Task: estimate the GGA-PBEsol result for IrAgSn₄ (space group P4/mmm, No. 123) (remark: doubtful).
Answer: Drude plasma energy (along c) 5.925 eV

Q: What does GGA-PBEsol give for Ti₃Al (space group I4/mmm, No. 139) (remark: doubtful)?
A: The Drude plasma energy (along c) is 2.333 eV and the resistivity times mean free path, ρλ (along c) is 26.03 10⁻¹⁶ Ω m².

Q: What does GGA-PBEsol give for HfPdNi₂Ge₂ (space group P4mm, No. 99) (biaxial ε∥ = +1%, (001) plane) (remark: doubtful)?
A: The Drude plasma energy (along c) is 2.778 eV.

Task: estimate the GGA-PBEsol result for LaCuAs (space group P6̄m2, No. 187).
Answer: Drude plasma energy (along c) 2.937 eV, resistivity times mean free path, ρλ (mean over directions) 14.60 10⁻¹⁶ Ω m², resistivity times mean free path, ρλ (in the basal plane) 13.36 10⁻¹⁶ Ω m², resistivity times mean free path, ρλ (along c) 17.96 10⁻¹⁶ Ω m², Poisson's ratio (Hill average) 0.232 and longitudinal speed of sound in a polycrystal 4.897 km/s

Task: estimate the r²SCAN result for HfNbO₄ (space group I4̄m2, No. 119) (remark: doubtful).
Answer: Drude plasma energy (along c) 0.572 eV and resistivity times mean free path, ρλ (along c) 94.81 10⁻¹⁶ Ω m²

Q: What does r²SCAN give for AlB2-type TiB2 (space group P6/mmm) (remark: doubtful)?
A: The Drude plasma energy (along c) is 3.520 eV.

Task: estimate the GGA-PBEsol result for CaHfSb (space group P4/nmm, No. 129) (remark: doubtful).
Answer: Drude plasma energy (along c) 0.941 eV and resistivity times mean free path, ρλ (along c) 316.5 10⁻¹⁶ Ω m²

Q: What does r²SCAN give for Ti2Mo2Ru (space group I4/mmm) (remark: doubtful)?
A: The Drude plasma energy (along c) is 3.416 eV and the resistivity times mean free path, ρλ (along c) is 25.58 10⁻¹⁶ Ω m².

Q: What does GGA-PBEsol give for PdCoO₂ delafossite (under an applied pressure of 2.5 GPa) (remark: doubtful: two programs disagree under PBEsol)?
A: The Drude plasma energy (along c) is 0.319 eV and the resistivity times mean free path, ρλ (along c) is 2295 10⁻¹⁶ Ω m².
In the lab, PdCoO2 (R-3m) at ambient pressure shows a plasma energy of 0.285 eV (single crystal, along c, 295 K, polarized reflectance).

Q: What does GGA-PBEsol give for Sr2AuAl (space group R3m) (on the lattice of Sr2PdAl) (remark: doubtful)?
A: The Drude plasma energy (along c) is 2.792 eV.

Task: estimate the GGA-PBEsol result for CaYSb (space group P4/nmm, No. 129) (remark: doubtful).
Answer: Drude plasma energy (along c) 1.772 eV and resistivity times mean free path, ρλ (along c) 35.20 10⁻¹⁶ Ω m²

Q: What does r²SCAN give for Hf2AlC (space group R-3m) (remark: doubtful)?
A: The Drude plasma energy (along c) is 2.250 eV.

Task: estimate the GGA-PBEsol result for WGeSi (space group I4mm, No. 107).
Answer: Drude plasma energy (along c) 3.122 eV, resistivity times mean free path, ρλ (mean over directions) 43.29 10⁻¹⁶ Ω m², resistivity times mean free path, ρλ (in the basal plane) 49.14 10⁻¹⁶ Ω m², resistivity times mean free path, ρλ (along c) 34.96 10⁻¹⁶ Ω m², Poisson's ratio (Hill average) 0.186 and longitudinal speed of sound in a polycrystal 6.237 km/s

Task: estimate the r²SCAN result for Ti₄MoAl (space group P4/mmm, No. 123) (using the V₄MoAl cell parameters) (remark: doubtful).
Answer: Drude plasma energy (along c) 2.030 eV

Task: estimate the GGA-PBEsol result for TiPtPdZn (space group I4̄m2, No. 119) (using the ScPtPdZn cell parameters) (remark: doubtful: two programs disagree under PBEsol).
Answer: Drude plasma energy (along c) 2.045 eV and resistivity times mean free path, ρλ (along c) 34.27 10⁻¹⁶ Ω m²

Task: estimate the GGA-PBEsol result for Sr₂IrGe (space group R3m, No. 160) (remark: doubtful).
Answer: Drude plasma energy (along c) 2.237 eV and resistivity times mean free path, ρλ (along c) 40.08 10⁻¹⁶ Ω m²

Task: estimate the GGA-PBEsol result for AlB2-type CaSi₂ (remark: doubtful).
Answer: Drude plasma energy (along c) 3.876 eV and resistivity times mean free path, ρλ (along c) 23.28 10⁻¹⁶ Ω m²

Q: What does GGA-PBEsol give for TaTiW₃ (space group I4mm, No. 107) (remark: doubtful)?
A: The Drude plasma energy (along c) is 5.530 eV.

Q: What does GGA-PBEsol give for ZrPtPdZn (space group I4̄m2, No. 119) (remark: doubtful: two programs disagree under PBEsol)?
A: The Drude plasma energy (along c) is 1.099 eV and the resistivity times mean free path, ρλ (along c) is 95.18 10⁻¹⁶ Ω m².

Task: estimate the GGA-PBEsol result for Ta₂CuAl (space group I4/mmm, No. 139) (remark: doubtful).
Answer: Drude plasma energy (along c) 3.033 eV

Q: What does GGA-PBEsol give for TaZn2 (space group I4/mmm)?
A: The Drude plasma energy (along c) is 3.300 eV, the resistivity times mean free path, ρλ (mean over directions) is 13.59 10⁻¹⁶ Ω m², the resistivity times mean free path, ρλ (in the basal plane) is 10.60 10⁻¹⁶ Ω m², the resistivity times mean free path, ρλ (along c) is 31.18 10⁻¹⁶ Ω m², the Poisson's ratio (Hill average) is 0.291 and the longitudinal speed of sound in a polycrystal is 4.556 km/s.

Task: estimate the GGA-PBEsol result for Mo4Rh (space group R-3m) (remark: doubtful).
Answer: Drude plasma energy (along c) 5.910 eV

Task: estimate the GGA-PBEsol result for Y₂SnN (space group R3̄m, No. 166) (remark: doubtful).
Answer: Drude plasma energy (along c) 2.078 eV and resistivity times mean free path, ρλ (along c) 64.03 10⁻¹⁶ Ω m²

Q: What does r²SCAN give for Hf₂GaSb₃ (space group P4̄m2, No. 115) (remark: doubtful)?
A: The Drude plasma energy (along c) is 2.109 eV and the resistivity times mean free path, ρλ (along c) is 76.14 10⁻¹⁶ Ω m².